crystal; symmetry; functional; result; experiment
cubic Nb6RuPd; Pm-3; DFT-LDA; E_form -0.18 eV atom⁻¹; -
tetragonal W4CrSiB2; I4/mcm; r2SCAN meta-GGA; "fraction of incident solar radiation absorbed by a flat surface 37 %; plasmonic quality factor −ε1/ε2 at 633 nm 0.31; R(633 nm) 60 %; visible light transmission (VLT) at 10 nm film thickness 27 %; variation of reflectance R with polarisation at 633 nm 2 points; second-highest principal plasma energy divided by the highest 0.96"; -
monoclinic CaGeP2S6; P21; r2SCAN+rVV10; ΔE vs. competing phases 24 meV per atom; -
HgNb2O6; C2/m; r2SCAN meta-GGA; high-frequency relative permittivity 4.80; -
cubic LuYCd2; Fm-3m; r2SCAN meta-GGA; volume 25.1 Å³ per atom; -
tetragonal LiBaAuBiP; P4/nmm; DFT (PBE); "ρ 7.71 g/cm3; ΔE vs. competing phases 15 meV per atom; cohesion energy 3.22 eV atom⁻¹; D(EF) 0.19 per eV per atom"; -
ThCr2Si2-type BaZn2P2; -; r2SCAN+rVV10; volume 20.9 Å³ per atom; volume 21.37 Å³/atom (diffraction)
orthorhombic KLi2Ni2N2; Cmmm; r2SCAN+rVV10; "ρ 3.33 g/cm3; ΔE vs. competing phases -16 meV per atom; cohesion energy 3.70 eV atom⁻¹; D(EF) 0.29 per eV per atom"; -